orthorhombic RuCoPdNi in Pmmm, #47 by DFT-PBE → distance from Ni to its farthest first-shell neighbor 2.709 angstrom
cubic Mg2OsH6 in Fm-3m, #225, +3% biaxial strain in the (111) plane, other dimensions held by PET-OMat-S (machine-learned potential) → strain energy 7.782 meV atom⁻¹, mean in-plane stress σ∥ (positive = tensile) 4.471 GPa
hexagonal NaLiO in P6_3/mmc, #194 by DFT-PBE → ρ_calc 2.324 g cm⁻³, average nearest-neighbor distance 2.141 angstrom, lattice parameter a 3.335 angstrom, lattice constant c 6.814 angstrom, smallest separation between any lithium atom and another atom 1.925 angstrom
cubic RbBi2 in Fd-3m, #227 by DFT-r2SCAN → ΔEf -0.34 eV per atom
tetragonal ordered Sc0.5In0.5N in P4/mmm, #123, -1.5% uniaxial strain along [001] by DFT-PBEsol (remark: doubtful) → harmonic mean of the directional hole effective masses 0.570 m_0
tetragonal Ca3Hf3Cd2C2 in P-4m2, #115, -3% biaxial strain in the (001) plane by DFT-PBEsol → strain energy 20.75 meV atom⁻¹, mean in-plane stress σ∥ (positive = tensile) -5.660 GPa
tetragonal SnCdSeTe in P4/mmm, #123 by DFT-PBE (remark: without LO-TO splitting) → maximum zone-center phonon frequency (no LO-TO splitting) 127 1/cm
rhombohedral InP in R-3m, #166 by r2SCAN+D3(BJ)+SOC → calculated bandgap energy 0.76 eV [experimental value: InP (zincblende, F-43m): band gap 1.34 eV (300 K, direct)]
rock-salt PbTe, -1% biaxial strain in the (001) plane by DFT (LDA) → atomic volume 31.5 Å³ per atom [experimental value: unstrained PbTe (Fm-3m): volume 33.61 Å³/atom (298 K, diffraction)]
trigonal Al3AsP2 in P3m1, #156 by DFT-PBEsol → atomic volume 21.3 Å³ per atom
hexagonal HfWN2 in P-6m2, #187, -1.6% uniaxial strain along [0001] by DFT-PBE → lattice parameter a 2.979 angstrom, lattice constant c 5.661 angstrom, ρ_calc 14.90 g cm⁻³, average nearest-neighbor distance 2.191 angstrom, distance from nitrogen to the closest atom in its first coordination shell 2.153 angstrom, distance from N to its farthest first-shell neighbor 2.591 angstrom
As2Se3, two-dimensional (2D) nanosheet, +2.4% uniaxial strain in its plane, at right angles to a shortest lattice vector by DFT-PBE → E_vac − E_VBM 5.17 eV
trigonal ordered AlP0.5Sb0.5 in P3m1, #156 by DFT (LDA) → softest optical mode frequency at q = 0 (negative if unstable) 68.96 1/cm
MoVSe4, two-dimensional (2D) nanosheet, on the lattice of MoVS4 by DFT-PBEsol → average nearest-neighbor distance 2.449 angstrom, distance between the outermost atomic planes 3.441 angstrom, average distance from the Se site to its 3 nearest neighbors 2.471 angstrom
In2GaAl2P5 in R3m by DFT-PBE → calculated Eg^dir 1.244 eV
CsCl-type CsAu, -2.4% uniaxial strain along [001] by SevenNet-l3i5+D3(BJ) (machine-learned potential) (remark: without LO-TO splitting) → maximum zone-center phonon frequency (no LO-TO splitting) 61 1/cm
hexagonal CdS in P6_3mc, #186 by DFT-r2SCAN → C33 94.07 GPa, C44 14.70 GPa, Poisson's ratio νH in the Hill approximation 0.371, polycrystalline longitudinal elastic wave velocity vl 4.195 km s⁻¹, isotropic aggregate VS 1.897 km s⁻¹, Debye temperature derived from elastic moduli 216.7 K [experimental value: CdS (hexagonal, P63mc): Poisson's ratio 0.38 (293 K, polycrystal average from single-crystal data); CdS (hexagonal, point group 6mm, P63mc): transverse speed of sound 1800 m/s (single crystal, shear mode); CdS (wurtzite, P63mc): longitudinal speed of sound 4.24 km/s, Debye temperature 219 K (0 K)]
Ge4SeSTe2 in P2/m by MACE-MPA-0 (machine-learned potential) → incompressibility 56 GPa
Mo3SnTe8, two-dimensional (2D) nanosheet by PBE+D3(BJ) → lattice parameter a 3.503 angstrom, lattice parameter b 6.259 angstrom, average nearest-neighbor distance 2.778 angstrom, distance between the outermost atomic planes 11.30 angstrom, distance from tin to the closest atom in its first coordination shell 2.872 angstrom, distance from Sn to its farthest first-shell neighbor 3.503 angstrom
monoclinic MgCdZn4O6 in P2/m, #10, +0.8% biaxial strain in the (001) plane by HSE06@PBE → calculated bandgap energy 2.30 eV
monoclinic ordered Ga0.5Al0.5Sb0.75As0.25 in C2, #5 by PET-OMat-S (machine-learned potential) → incompressibility 50 GPa
trigonal ordered HfS0.5Se1.5 in P3m1, #156, -2% biaxial strain in the (0001) plane by r2SCAN+rVV10 → softest optical mode frequency at q = 0 (negative if unstable) 21.73 1/cm
orthorhombic CaFeOs2C4 in Cmcm, #63 by DFT-PBE → atomic volume 10.4 Å³ per atom
hexagonal CrN in P-6m2, #187 by LAK → atomic volume 8.2 Å³ per atom [experimental value: CrN (Fm-3m): volume 8.92 Å³/atom (diffraction)]